Simulation summary

RPBE run on CaAl2TiO6 [I-42m] finished: conduction-band effective mass = 1.42 m_e
PBEsol run on Fe3CoPdNi7 [No. 25], ε_biax = +1.5% in the (001) plane finished: near-Fermi-level density of states (DOS, window half-width ≈ 0.4 eV) = 0.842 states/eV per atom, degree of spin polarisation around EF = -56.71 %, highest spin magnetic moment among all atomic sites = 2.937 Bohr magnetons, strain energy Es = 3.864 meV/atom, direction-averaged in-plane stress σip (positive for tension) = 3.717 GPa
PBEsol run on LuNi4P2 [No. 136], +1.5% equibiaxial strain in (100), other strain components zero finished: computed band gap = 0.00 eV [expt.: unstrained LuNi4P2 (P42/mnm): band gap 0 eV (a metal, no gap)]
HSE03 run on MnSb2F12, sheet, in-plane uniaxial ε = +0.75%, ⊥ shortest lattice translation finished: electron affinity χ = 5.48 eV